In3AlP4 (space group P-43m) by HSE06, with r²SCAN's spin-orbit correction -> theoretical bandgap of the PV cell absorber 1.99 eV [observed: In3AlP4 (alloy, P63mc): band gap 2.05 eV (nanostructure, 300 K, cathodoluminescence)]
Cu3PSe3S (space group Cm) by HSE06, with r²SCAN's spin-orbit correction -> theoretical bandgap of the PV cell absorber 1.46 eV
SbAsSe3 (space group Pnma), light: sun, lifetime: 1, gap: HSE06, bands: semilocal by HSE06, with r²SCAN's spin-orbit correction -> theoretical bandgap of the PV cell absorber 0.94 eV
Ti2Sn3O10 (space group Cmm2) by HSE06, with r²SCAN's spin-orbit correction -> theoretical bandgap of the PV cell absorber 3.60 eV
Nd2MgZnAs2O2 (space group P-4m2) by HSE06, without spin-orbit coupling (remark: 4f levels left out) -> theoretical bandgap of the PV cell absorber 1.78 eV
Cd2ZnSe3 (space group Cmc21), light: lamp, lifetime: 1, gap: HSE06, bands: semilocal by HSE06, with r²SCAN's spin-orbit correction -> theoretical bandgap of the PV cell absorber 1.66 eV [observed: Cd2ZnSe3 (alloy, P63mc): band gap 1.99 eV (295 K, photoluminescence)]
SrAu2Se2 (space group I41/amd) by HSE06, with r²SCAN's spin-orbit correction -> theoretical bandgap of the PV cell absorber 2.06 eV
As2TeSe2 (space group P21/c), light: 638, lifetime: 1, gap: HSE06, bands: semilocal by HSE06, with r²SCAN's spin-orbit correction -> theoretical bandgap of the PV cell absorber 1.62 eV [observed: As2TeSe2 (amorphous): optical gap 1.01 eV (optical absorption edge)]
GaAlSeS2 (space group Cmc21) by HSE06, with r²SCAN's spin-orbit correction -> theoretical bandgap of the PV cell absorber 2.99 eV
BaMg2P2 (space group P-3m1) by HSE06, with r²SCAN's spin-orbit correction -> theoretical bandgap of the PV cell absorber 1.77 eV
ScGaTe3 (space group Cmc21) by HSE06, with r²SCAN's spin-orbit correction -> theoretical bandgap of the PV cell absorber 0.70 eV
CdAlSbS (space group R3m) by HSE06, with r²SCAN's spin-orbit correction -> theoretical bandgap of the PV cell absorber 0.85 eV
Cd2SbAs2Cl (space group C2/c) by HSE06, with r²SCAN's spin-orbit correction -> theoretical bandgap of the PV cell absorber 1.72 eV
K2SiAs2 (space group Ibam) by HSE06, with r²SCAN's spin-orbit correction -> theoretical bandgap of the PV cell absorber 1.70 eV
ScIn3Se6 (space group R3) by HSE06, with r²SCAN's spin-orbit correction -> theoretical bandgap of the PV cell absorber 1.17 eV
Zn3BeTe4 (space group P-43m) by HSE06, with r²SCAN's spin-orbit correction -> theoretical bandgap of the PV cell absorber 2.50 eV
TiSn4O10 (space group P-1) by HSE06, with r²SCAN's spin-orbit correction -> theoretical bandgap of the PV cell absorber 3.70 eV
corundum-type In2O3 (space group R-3c), light: lamp, lifetime: 1, gap: HSE06, bands: semilocal by HSE06, with r²SCAN's spin-orbit correction -> theoretical bandgap of the PV cell absorber 2.79 eV [observed: band gap 3.0 eV (corundum type, approximate)]
chalcopyrite AgAlTe2 by HSE06, with r²SCAN's spin-orbit correction -> theoretical bandgap of the PV cell absorber 1.93 eV [observed: band gap 2.27 eV (300 K, room-temperature measurement quoted from Tell et al.)]
CuAlGeTe4 (space group I-4) by HSE06, with r²SCAN's spin-orbit correction -> theoretical bandgap of the PV cell absorber 0.58 eV
SbSe2 (space group Cmc21) by HSE06, with r²SCAN's spin-orbit correction -> theoretical bandgap of the PV cell absorber 0.73 eV
Cd3Te2S (space group P3m1) by HSE06, with r²SCAN's spin-orbit correction -> theoretical bandgap of the PV cell absorber 0.73 eV
ilmenite-type TiSnO3 (space group R-3) by HSE06, with r²SCAN's spin-orbit correction -> theoretical bandgap of the PV cell absorber 1.70 eV [observed: band gap 1.82 eV (powder, diffuse reflectance)]
BeSiP2 (space group I-42d), light: lamp, lifetime: 1, gap: HSE06, bands: semilocal by HSE06, without spin-orbit coupling -> theoretical bandgap of the PV cell absorber 1.87 eV